First-principles data

Task: estimate the G0W0@r2SCAN result for Mg3MoO6 (#148).
Answer: calculated Eg (G0W0) 4.34 eV

Q: What does G0W0@r2SCAN give for Ag2CdSiS4 (#31)?
A: The calculated Eg (G0W0) is 2.40 eV.
As measured, it has a band gap of 2.56 eV (powder, diffuse reflectance).

Q: What does G0W0@r2SCAN give for Au3SnP7 (P21/m)?
A: The calculated Eg (G0W0) is 0.34 eV.

Q: What does G0W0@r2SCAN give for MgCdGe2P4 (#82)?
A: The calculated Eg (G0W0) is 2.27 eV.

Q: What does G0W0@r2SCAN give for YAsTe (#62)?
A: The calculated Eg (G0W0) is 0.57 eV.

Q: What does G0W0@r2SCAN give for CaSn4Te5 (#139) (against: InP)?
A: The calculated Eg (G0W0) is 0.63 eV.

Q: What does G0W0@r2SCAN give for PbTi3O7 (#11)?
A: The calculated Eg (G0W0) is 3.70 eV.

Q: What does G0W0@r2SCAN give for CsSbCl4 (#12)?
A: The calculated Eg (G0W0) is 5.40 eV.

Task: estimate the G0W0@r2SCAN result for Na3LiTeO5 (P-1).
Answer: calculated Eg (G0W0) 5.63 eV

Task: estimate the G0W0@r2SCAN result for CdZn4S5 (#160).
Answer: calculated Eg (G0W0) 3.03 eV
As measured, CdZn4S5 (alloy, F-43m) has a band gap of 3.25 eV (film, 190 nm, optical absorption).

Task: estimate the G0W0@r2SCAN result for Ag2CdSiSe2S2 (#5).
Answer: calculated Eg (G0W0) 1.90 eV

Task: estimate the G0W0@r2SCAN result for BeInAlTe4 (I-4).
Answer: calculated Eg (G0W0) 2.12 eV

Q: What does G0W0@r2SCAN give for ScP5 (#11) (atoms: as cut, against: InP)?
A: The calculated Eg (G0W0) is 0.62 eV.